{"compound": "La-Pd-Al compound La2Pd6Al", "space_group": "P-3m1, No. 164", "method": "r2SCAN meta-GGA", "lattice constant a [Å]": 5.779, "lattice constant c [Å]": 5.910, "density [g/cm³]": 9.164, "mean distance to the nearest neighbour [Å]": 2.592, "shortest distance between two atoms [Å]": 2.487}
{"compound": "Au3In4Bi3", "space_group": "P3m1", "system": "Zn substituting for Au (next to 3 Au and 4 In), 1 in 9", "method": "r2SCAN meta-GGA", "lattice constant a [Å]": 4.505, "lattice constant c [Å]": 15.29, "mean distance from the doped site to its 7 nearest neighbours [Å]": 2.771, "change in volume per atom [%]": -0.643}
{"compound": "Ti5Se8", "space_group": "C2/m", "system": "Br substituting for Se (site 3 of 3), 1 in 16", "method": "r2SCAN meta-GGA", "lattice constant a [Å]": 12.07, "lattice constant b [Å]": 7.259, "lattice constant c [Å]": 8.613, "mean distance from the doped site to its 4 nearest neighbours [Å]": 2.754, "change in volume per atom [%]": 0.792}
{"compound": "orthorhombic magnesium germanium nitride", "space_group": "Pna2_1, No. 33", "method": "HSE06 hybrid DFT", "lattice constant a [Å]": 5.493, "lattice constant b [Å]": 6.598, "lattice constant c [Å]": 5.163, "lab value": "a = 5.494, b = 6.611, c = 5.166 Å (wurtzite-derived orthorhombic, powder, on the paper's own axes)"}
{"compound": "La-Pd-Cu-Sn compound La2PdCu3Sn4", "space_group": "C222, No. 21", "system": "bismuth-on-tin substitution (Bi(Sn)) (site 2 of 3), 1 in 12", "method": "r2SCAN meta-GGA", "lattice constant a [Å]": 6.473, "lattice constant b [Å]": 6.467, "lattice constant c [Å]": 10.53, "mean distance from the doped site to its 4 nearest neighbours [Å]": 2.760, "change in volume per atom [%]": 1.032}
{"compound": "La-Co-In compound LaCoIn5", "space_group": "P4/mmm, No. 123", "system": "manganese-on-cobalt substitution (Mn(Co)), 1 in 4", "method": "r2SCAN meta-GGA", "remark": "doubtful", "lattice constant a [Å]": 4.694, "lattice constant c [Å]": 7.628, "mean distance from the doped site to its 8 nearest neighbours [Å]": 2.816, "change in volume per atom [%]": 2.495}
{"compound": "Mg3Pb5S7Se", "space_group": "Cm, No. 8", "system": "chlorine-on-sulfur substitution (Cl(S)) (site 7 of 7), 1 in 21", "method": "r2SCAN meta-GGA", "lattice constant a [Å]": 6.892, "lattice constant b [Å]": 3.992, "lattice constant c [Å]": 27.54, "mean distance from the doped site to its 6 nearest neighbours [Å]": 3.086, "change in volume per atom [%]": 0.213}
{"compound": "Ni-Cu-Al compound NiCuAl4", "space_group": "P-3m1, No. 164", "method": "r2SCAN meta-GGA", "lattice constant a [Å]": 2.801, "lattice constant c [Å]": 12.23, "density [g/cm³]": 4.600, "mean distance to the nearest neighbour [Å]": 2.503, "shortest distance between two atoms [Å]": 2.446}
{"compound": "bismuth orthosilicate (Bi4Si3O12)", "space_group": "I-43d, No. 220", "system": "zinc-on-silicon substitution (Zn(Si)), 1 in 6", "method": "r2SCAN meta-GGA", "lattice constant a [Å]": 10.34, "mean distance from the doped site to its 4 nearest neighbours [Å]": 1.913, "change in volume per atom [%]": 0.840}
{"compound": "CoMnS3 (cobalt manganese sulfide)", "space_group": "P2_1/m, No. 11", "method": "GGA-PBEsol", "lattice constant a [Å]": 5.833, "lattice constant b [Å]": 3.264, "lattice constant c [Å]": 7.787, "density [g/cm³]": 4.852, "mean distance to the nearest neighbour [Å]": 2.225, "β of the conventional cell [°]": 104.1}
{"compound": "Ru-Co-Ag-Al compound Ru3CoAgAl5", "space_group": "Cm, No. 8", "system": "iridium-on-ruthenium substitution (Ir(Ru)) (next to 1 Ag, 7 Al, 2 Co and 4 Ru), 1 in 9", "method": "r2SCAN meta-GGA", "lattice constant a [Å]": 14.51, "lattice constant b [Å]": 3.097, "lattice constant c [Å]": 6.355, "mean distance from the doped site to its 14 nearest neighbours [Å]": 2.806, "change in volume per atom [%]": 0.158}
{"compound": "Sr-In-Sn compound Sr2InSn", "space_group": "P2_1/m, No. 11", "method": "r2SCAN meta-GGA", "lattice constant a [Å]": 6.637, "lattice constant b [Å]": 4.676, "lattice constant c [Å]": 9.645, "density [g/cm³]": 4.762, "mean distance to the nearest neighbour [Å]": 3.226, "β of the conventional cell [°]": 107.8}